Computed values

Compound; Symmetry; Case; Theory; Remark; Result; observed
zinc-blende BP; F-43m; (110) surface, 20.9 Å film; HSE06@PBE; -; CBM depth below vacuum 4.7 eV; -
CrAs; -; (010) film, about 7 Å thick, with Sb for the outermost As; DFT (LDA); -; "D(E) averaged from about 0.2 eV below to about 0.2 eV above E_F 0.798 states/eV per atom; electron spin polarization in an energy window around E_F 35.71 %; maximum atom-resolved spin moment 2.710 μB"; -
Cs3BrI2; P4/mmm; (110) face, 9.4 Å thin film; DFT-PBEsol; -; ionization potential (IP) 5.0 eV; -
ordered RuP0.5Sb0.5; Pmn2_1; -; DFT-PBE; -; theoretical energy gap 0.0 eV; -
ordered Cd0.5Zn0.5O; R3m; (11-20) face, 5.0 Å thin film; DFT-PBEsol; -; "average distance from each atom to its closest neighbor 1.944 Å; vertical distance between the film's topmost and bottommost nuclei 3.618 Å; shortest interatomic distance d_min 1.849 Å"; -
Mn3Sn; P63/mmc; (0001) surface, 4.2 Å film; DFT (r2SCAN); doubtful: it includes the strain energy of another functional's geometry; E_surf 0.8 J/m²; -
CsCl-type ruthenium aluminide; -; (110) face, 6.3 Å thin film; DFT-PBEsol; -; D(E) averaged from about 0.2 eV below to about 0.2 eV above E_F 0.926 states/eV per atom; -
hexagonal tungsten carbide; -; Bi-on-W substitution (BiW), 1-in-18 replacement; DFT-PBE; -; D(E) averaged from about 0.4 eV below to about 0.4 eV above E_F 0.192 states/eV per atom; -
wurtzite gallium phosphide; -; (11-20) face, 7.7 Å thin film; HSE06@PBE; -; CBM depth below vacuum 3.5 eV; GaP (cubic, F-43m): electron affinity = 4 eV
yttrium niobate (YNbO4); P2/c; -; DFT (r2SCAN); -; "lattice parameter a 5.108 Å; lattice constant b 5.432 Å; c-axis lattice parameter 5.313 Å; density 5.566 g/cm³; average distance from each atom to its closest neighbor 1.969 Å; angle β between the conventional lattice vectors a and c 95.67 degrees"; YNbO4 (C2/c): density = 5.52 g/cm³
AgMg; R-3m; -; EAM (force field); doubtful: it relaxed to a cell whose proportions differ from the given one's by over 8%; lowest optical-branch frequency at the BZ center (negative for an imaginary mode) 91.77 1/cm; -
Al4CuRu; I422; (100) face, 5.9 Å thin film; DFT (r2SCAN); -; D(E) averaged from about 0.2 eV below to about 0.2 eV above E_F 0.579 states/eV per atom; -
Al5YN6; C2/m; -; DFT-PBE; -; "lattice parameter a 13.08 Å; lattice constant b 3.012 Å; c-axis lattice parameter 6.048 Å; density 4.411 g/cm³; average distance from each atom to its closest neighbor 2.011 Å; average bond length from Y to its 6 closest atoms 2.266 Å"; -
BiI3-type vanadium(III) bromide; -; two-dimensional (2D) nanosheet, 1-layer slab; LDA+U; -; net spin moment 0.5 μB/atom; -
FeNi3; Pmmn; (100) face, 6.0 Å thin film; PET-OMat-S (machine-learned potential); -; E_surf 2.1 J/m²; -
Ni2MnGe2; Cmcm; (001) face, 9.6 Å thin film; PET-MAD-S 1.6 (machine-learned potential); doubtful; E_surf 0.8 J/m²; -
α-tin; -; (001) face, H-capped slab of thickness 11.6 Å; DFT-PBE; -; theoretical energy gap 0.3 eV; bulk Sn (Fd-3m): band gap = 0 eV (at an unstated temperature)
InAuSe2; R3m; -; PET-OMAD-S (machine-learned potential); -; "arithmetic mean of the Voigt and Reuss shear moduli 12.65 GPa; VRH Young's modulus 35.01 GPa; C11 99.17 GPa; C12 68.91 GPa; C13 21.76 GPa; C33 62.22 GPa"; -
InSc2YN4; R3m; neutral antisite Sc on the Y sublattice (ScY), 32-site supercell, all Δμ = 0 relative to the elemental phases; DFT (r2SCAN); doubtful: it includes the strain energy of another functional's geometry; ΔE_f -0.3 eV; -
thallium bismuth selenide (TlBiSe2); R-3m; (11-20) face, 4.3 Å thin film; HSE03; -; CBM depth below vacuum 3.2 eV; -
gamma-Y2Si2O7; P21/c; (010) surface, 10.8 Å film; rev-vdW-DF2; -; CBM depth below vacuum 2.7 eV; -
WGeSi; Cm; Bi-on-Si substitution (BiSi) (next to 5 Ge and 5 W), 1-in-12 replacement; r2SCAN+rVV10; doubtful: it includes the strain energy of another functional's geometry; energy of substitution 3.8 eV; -
KAgAlF5; Pmmm; -; PET-MAD-S 1.6 (machine-learned potential); doubtful: the cell and its end members may not have kept one structure; enthalpy of mixing ΔH_mix from the P4/mmm end members K2AlF5 and Ag2AlF5 4.192 meV per atom; -
ZnPb3O4; P4mm; In substituting for Pb (site 3 of 3), 8.33% In; PBE+D3(BJ); -; "theoretical maximum gap around the Fermi energy 0.771 eV; theoretical HOMO-LUMO gap 0.264 eV"; -
Mo2W2TaC5; P3m1; -; DFT-PBE; doubtful: it includes the strain energy of another functional's geometry; formation energy -0.2 eV per atom; -
scheelite-type zirconium germanate; -; (001) face, 7.9 Å thin film; DFT-PBEsol; -; E_surf 1.1 J/m²; -
double perovskite Ba2MnMoO6; Fm-3m; Rb substituting for Ba, 25% Rb; DFT (r2SCAN); -; "mean dopant–neighbour distance over the 12 closest atoms 2.898 Å; volumetric strain based on volume per atom -2.843 %"; -
ordered ZnSe0.4Te0.6; R3m; -; WC; -; m_h* (harmonic average over directions) 0.197 m0; -
MgTa2O6; P42/mnm; (001) surface, 9.2 Å film; DFT-PBEsol; -; ionization potential (IP) 7.6 eV; -
arsenic selenide (As2Se3); C2/m; -; SCAN; -; theoretical min. direct gap 0.762 eV; As2Se3 (phase not stated): smallest direct gap = 2.2 eV (single crystal, optical absorption and photoconduction)
ordered LiGaSi0.5Ge0.5; P-4m2; -; DFT (LDA); -; D(E) averaged from about 0.4 eV below to about 0.4 eV above E_F 0.057 states/eV per atom; -
RhIr3; I4/mmm; (100) face, 7.6 Å thin film; DFT-PBE; doubtful: it includes the strain energy of another functional's geometry; E_surf 2.8 J/m²; -